Computed values

1. tetragonal La₂AsN in #123, ε = +2.4% along [110], all other strain components zero: r2SCAN+D3(BJ) (remark: doubtful: the gap is so narrow that the bands may be crossed or inverted) computed electronic band gap 0.0 eV
2. FeB in Cmcm, +1.5% uniaxial strain along [010], other dimensions held: PBEsol N(E) within ~0.2 eV of E_F 0.820 states/eV per atom, mean Fermi speed 2.538 10⁵ m/s, spin polarization near the Fermi level -50.10 %, maximum local spin moment 1.245 μB, MAE (positive for easy axis) 0.031 meV atom⁻¹, magnetocrystalline anisotropy energy density (positive for an easy axis) 0.626 MJ/m³ [experiment: unstrained FeB (Pnma): ordered moment 1.1 μB (for Fe, 4 K, magnetisation), magnetic anisotropy constant 0.4 MJ/m³ (an effective constant for the orthorhombic crystal, at room temperature)]